[PBEsol] alpha-SnCsBr3: V/N = 38.0 Å3/atom
[LAK] TiTaNbN3 in Imm2, +1% uniaxial strain along [010]: average DOS within approximately ±0.2 eV of the Fermi level = 0.356 states/eV per atom, strain energy = 2.015 meV atom⁻¹, axial stress under uniaxial loading (tensile positive) = 5.303 GPa
[PBE] ScN in P63mc, on the lattice of InN: min. optical phonon freq. at Γ (imag. as negative) = 169.3 cm^-1
[PBEsol] HfSc2MgO6 in P-3m1: orientationally averaged effective hole mass (harmonic average) = 5.502 m_0
[MACE-MPA-0 (machine-learned potential)] AlInCu2O4 in P2/m: B0 = 139 GPa
[revTPSS] PtRu3 in Imm2: average DOS within approximately ±0.2 eV of the Fermi level = 1.058 states/eV per atom, average electron speed at the Fermi level = 3.956 10⁵ m/s
[GFN1-xTB (tight binding)] Al3P2As in P3m1, +0.75% biaxial strain in the (10-10) plane: strain energy = 0.972 meV atom⁻¹, direction-averaged in-plane stress σip (positive for tension) = 0.954 GPa
[LDA] SnCdGe2O4 in I4mm: second-order elastic constant C33 = 114.2 GPa, second-order elastic constant C44 = 29.07 GPa, νH = 0.352
[r²SCAN] wurtzite CdTe: V/N = 35.3 Å3/atom; vs observed: CdTe (F-43m): volume 34.01 Å³/atom (diffraction)
[PET-MAD-S 1.6 (machine-learned potential)] Sc2Ca2CAs2 in P-6m2, +3.6% [0001] uniaxial strain (remark: without LO-TO splitting): ω_max(Γ) = 397 cm^-1
[PBE+D3(BJ)] HfSTe in P3m1, +2% [11-20] uniaxial strain: unit-cell edge length a = 3.744 angstrom, unit-cell edge length c = 6.217 angstrom, density = 7.357 g/cm^3, mean nearest-neighbour (NN) spacing = 2.644 angstrom, minimum first-shell coordination distance d_min of S = 2.529 angstrom, longest S–neighbour distance in the first coordination sphere = 2.539 angstrom
[HSE06] GeSb2SeTe3, two-dimensional structure, uniaxially strained by +0.5% along a shortest lattice vector (remark: doubtful): E_vac − E_CBM = 4.70 eV
[PET-OMat-S+D3(BJ) (machine-learned potential)] ZB InP: polycrystalline shear modulus in the Voigt-Reuss-Hill approximation = 30.04 GPa, E_VRH = 77.91 GPa, second-order elastic constant C11 = 88.98 GPa, second-order elastic constant C12 = 51.31 GPa, second-order elastic constant C44 = 41.08 GPa, νH = 0.297; vs observed: shear modulus 36.5 GPa (zincblende, isotropic polycrystal average), Young's modulus 86 GPa, C11 102.2 GPa (zinc-blende, single crystal, 298 K, average of three measurements, ultrasound velocity), C12 56.1 GPa, C44 44.2 GPa (zinc blende, 300 K), Poisson's ratio 0.36
[PET-MAD-S 1.6 (machine-learned potential)] Hg2CdMg2Te5 in I-4m2: V/N = 34.7 Å3/atom
[SevenNet-0 (machine-learned potential)] FeCu2GeS4 in I-42m: formation energy = -0.35 eV per atom
[PBE0@PBE] GaSbO4 in P3121: computed lowest direct bandgap = 4.649 eV
[PBEsol] AlInPSb in Pmm2, same cell size and shape as InGaPSb: computed energy band gap = 0.26 eV
[r²SCAN] LuScO3 in R3: orientationally averaged effective hole mass (harmonic average) = 1.381 m_0, configurational energy (R32 ordering taken as zero) = -11.09 meV atom⁻¹
[rVV10] Sn4SSeTe2 in Pm: V/N = 31.1 Å3/atom
[PBE] rock-salt VN in Fm-3m: average DOS within approximately ±0.2 eV of the Fermi level = 0.874 states/eV per atom, average electron speed at the Fermi level = 4.254 10⁵ m/s, polycrystalline shear modulus in the Voigt-Reuss-Hill approximation = 158.0 GPa, E_VRH = 406.2 GPa, second-order elastic constant C11 = 617.3 GPa, second-order elastic constant C12 = 165.0 GPa; vs observed: shear modulus 159 GPa (isotropic average), Young's modulus 357 GPa (NaCl type); VN (Fm-3m): C11 533 GPa (film, line-focus acoustic microscopy), C12 135 GPa (film, line-focus acoustic microscopy)
[r²SCAN] ordered Hf0.75Zr0.25O2 in P-4m2: computed lowest direct bandgap = 4.956 eV
[r²SCAN] AlInO3 in R-3c, same cell size and shape as LaAlO3: computed lowest direct bandgap = 1.998 eV
[PBE] corundum-type In2O3 in R-3c: V/N = 13.3 Å3/atom; vs observed: volume 12.61 Å³/atom (diffraction)
[PBE+D3(BJ)] Al2MgSiO6 in P-3m1, (0001) biaxial strain, ε = +1.5%: orientationally averaged effective hole mass (harmonic average) = 1.304 m_0, strain energy = 5.858 meV atom⁻¹, direction-averaged in-plane stress σip (positive for tension) = 6.038 GPa
[HSE06+D3(BJ)] ordered ZnS0.5Se0.5 in P3m1: computed lowest direct bandgap = 2.715 eV
[MACE-MPA-0 (machine-learned potential)] Al2BiLaO6 in P4/mmm (remark: without LO-TO splitting): ω_max(Γ) = 650 cm^-1
[optB88-vdW] WMo2N3 in C2/m, C2/m order with 33% unlike pairs (remark: doubtful: it includes the strain energy of another functional's geometry): formation energy = -0.53 eV per atom
[PBEsol] RuSrBaO4 in I4mm, (001) biaxial strain, ε = +1%: strain perpendicular to the (001) plane = -0.666 %
[SevenNet-0+D3(BJ) (machine-learned potential)] PbMgO2 in P4mm: polycrystalline shear modulus in the Voigt-Reuss-Hill approximation = 17.20 GPa, E_VRH = 44.08 GPa, second-order elastic constant C11 = 104.2 GPa, second-order elastic constant C12 = 66.24 GPa, second-order elastic constant C13 = 12.86 GPa, second-order elastic constant C33 = 22.23 GPa
[SevenNet-0 (machine-learned potential)] Al2GaN3 in P3m1, +2% [0001] uniaxial strain: V/N = 11.1 Å3/atom
[LDA] SnTiBa2O6 in P4/mmm, (110) biaxial strain, ε = -2%: unit-cell edge length a = 4.020 angstrom, unit-cell edge length c = 7.871 angstrom, density = 7.018 g/cm^3, mean nearest-neighbour (NN) spacing = 2.129 angstrom, minimum first-shell coordination distance d_min of Ti = 1.897 angstrom, longest Ti–neighbour distance in the first coordination sphere = 2.010 angstrom
[PBE+U] CoLi3Cs2O4 in Ibam: magnetic moment = 0.00 Bohr magnetons per atom